Task: estimate the PET-MAD-S 1.6 (machine-learned potential) result for the mercury selenide HgSe in R3m, rhombohedral.
Answer: volume 29.8 Å³ per atom
Experiment gives HgSe (F-43m) a volume of 28.15 Å³/atom (diffraction).

Q: What does r²SCAN give for the scandium yttrium gallium nitride Sc$_3$Y$_2$Ga$_2$N$_7$ in R3m, rhombohedral (+1.2% biaxial strain in the (0001) plane)?
A: The volume is 12.0 Å³ per atom.

Task: estimate the r²SCAN result for the calcium manganese bismuth oxide Ca$_2$MnBiO$_6$ in C2/m, monoclinic.
Answer: volume 12.5 Å³ per atom

Task: estimate the GGA-PBEsol result for hcp Co in P63/mmc (-2.4% uniaxial strain along [1-100]).
Answer: volume 10.2 Å³ per atom
In experiments on unstrained Co (P63/mmc), the volume is 11.08 Å³/atom (diffraction).

Q: What does PET-MAD-S 1.6 (machine-learned potential) give for the niobium indium fluoride NbInF$_3$ in Pm$\bar{3}$m, cubic?
A: The volume is 16.4 Å³ per atom.

Task: estimate the vdW-DF-cx result for Sn$_3$S$_5$Te in P31m, trigonal.
Answer: volume 24.8 Å³ per atom

Task: estimate the vdW-DF-cx result for GeF$_4$ in C2/c, monoclinic (+2% biaxial strain in the (010) plane).
Answer: volume 14.3 Å³ per atom
In the lab, unstrained GeF4 (I-43m) shows a volume of 16.50 Å³/atom (diffraction).

Task: estimate the r2SCAN+rVV10 result for the titanium ruthenium bromide TiRuBr$_6$ in P$\bar{3}$1m, trigonal (+1% biaxial strain in the (0001) plane).
Answer: volume 27.6 Å³ per atom

Q: What does r²SCAN give for CdZn3O4 in R-3m (+1% biaxial strain in the (0001) plane)?
A: The volume is 10.7 Å³ per atom.

Q: What does r²SCAN give for the calcium magnesium selenide CaMg$_5$Se$_6$ in C2/m, monoclinic?
A: The volume is 21.4 Å³ per atom.

Task: estimate the r2SCAN+D4 result for Sb$_2$Se$_2$Te in R$\bar{3}$m, rhombohedral (-2% uniaxial strain along [0001]).
Answer: volume 28.6 Å³ per atom
Experiment gives unstrained Sb2Se2Te (R3m) a volume of 28.79 Å³/atom (diffraction).

Task: estimate the r²SCAN result for marcasite-type NiAs$_2$ (+1.5% biaxial strain in the (001) plane).
Answer: volume 16.5 Å³ per atom
In the lab, unstrained NiAs2 (Pnnm) shows a volume of 16.29 Å³/atom (diffraction).